Crystal  Space group  System  Functional  Bulk modulus [GPa]  measured
HfSe2BrCl  P1  -  rVV10  26  -
Ti3TaIn2  P4/mmm, #123  -  HSE  121  -
Pb2Zn2SeSTe2  Pm  -  PET-MAD-S 1.6 (machine-learned potential)  37  -
Mo8Pd  I4/mmm, #139  -  PET-MAD-S 1.6 (machine-learned potential)  193  -
K2Ba2BiSb  P-4m2, #115  1 + 1 superlattice  PET-MAD-S 1.6 (machine-learned potential)  19  -
antiperovskite Li3OI  -  -  PET-MAD-S 1.6 (machine-learned potential)  48  -
Tl3OCl  C2/m, #12  -  rVV10  27  -
Mg2SnSiO6  R3  -  rigid-ion Morse (force field)  163  -
In6N2PAs3  P3m1, #156  -  GGA-PBEsol  69  -
Ga2STe2  Cc, #9  -  PET-OMat-S (machine-learned potential)  21  -
BAl6P6As  R3m  -  PET-MAD-S 1.6 (machine-learned potential)  84  -
CsAgCdSe2  Cmme, #67  -  GGA-PBEsol  19  -
InP  Cmc21  -  r²SCAN  68  InP (F-43m): bulk modulus = 71 GPa (from measured elastic constants)
Zn2Al3InO8  R-3m, #166  -  GGA-PBEsol  181  -
ScV5  Cmmm  -  GGA-PBEsol  142  -
BaCdOTe  P63mc, #186  -  PET-OMAD-S+D3(BJ) (machine-learned potential)  48  -
VWRhAu  Pmmm, #47  -  MACE-MPA-0 (machine-learned potential)  236  -
Ta2WTi  F-43m, #216  -  EAM (force field)  188  -
Ga4AlPAs4  R3m, #160  -  GGA-PBEsol  73  -
Cu2PbSeTe2  Cmc21, #36  -  GGA-PBEsol  52  -
RuNi5Sn2  I4/mmm  -  GGA-PBEsol  195  -
Sr4P2BrI  R-3m, #166  -  PET-OMat-S (machine-learned potential)  28  -
Ta3NbW2Ru2  Pmm2, #25  -  GGA-PBEsol  266  -
Ta3Ru4Cu  Pmmm  -  GGA-PBEsol  264  -